Calculated properties

1. Mg₂SSe in P4̄m2, -1% (001) biaxial strain: DFT (PBEsol) (remark: without LO-TO splitting) highest-frequency Γ mode without LO–TO splitting 332 cm^-1
2. AlIn₂GaAs₄ in P4̄2m: SevenNet-l3i5 (machine-learned potential) (remark: without LO-TO splitting) highest-frequency Γ mode without LO–TO splitting 309 cm^-1
3. tin dioxide in P3₂21: rev-vdW-DF2 (remark: without LO-TO splitting) highest-frequency Γ mode without LO–TO splitting 688 cm^-1; vs experiment: SnO2 (rutile (cassiterite), P42/mnm): highest zone-centre phonon = 773 cm⁻¹ (Raman)
4. LaAl₄ in I4/mmm: PET-OMat-S (machine-learned potential) (remark: without LO-TO splitting) highest-frequency Γ mode without LO–TO splitting 363 cm^-1
5. WMoSe₂Te₂ in P3m1, (0001)-plane biaxial strain: +2.25%, cell clamped out of plane: rVV10 (remark: without LO-TO splitting) highest-frequency Γ mode without LO–TO splitting 307 cm^-1
6. YGa4N5 in R-3m: SevenNet-0 (machine-learned potential) (remark: without LO-TO splitting) highest-frequency Γ mode without LO–TO splitting 607 cm^-1
7. AlNbC₂ in P6₃mc: PET-OMat-S (machine-learned potential) (remark: without LO-TO splitting) highest-frequency Γ mode without LO–TO splitting 779 cm^-1
8. SiSn in Pmma, -1.5% biaxial strain in the (001) plane: GFN1-xTB (tight binding) (remark: without LO-TO splitting) highest-frequency Γ mode without LO–TO splitting 472 cm^-1
9. B2 ruthenium aluminide, (001)-plane biaxial strain: +2%, cell clamped out of plane: DFT (PBEsol) (remark: without LO-TO splitting) highest-frequency Γ mode without LO–TO splitting 299 cm^-1
10. Cd2I3Cl in R-3m, -0.8% biaxial strain in the (0001) plane: PBE+D3(BJ) (remark: without LO-TO splitting) highest-frequency Γ mode without LO–TO splitting 179 cm^-1
11. SnHgSTe in Pmm2: DFT (LDA) (remark: without LO-TO splitting) highest-frequency Γ mode without LO–TO splitting 211 cm^-1
12. mercury indium sulfide in P4̄2m: DFT (PBE) (remark: without LO-TO splitting) highest-frequency Γ mode without LO–TO splitting 301 cm^-1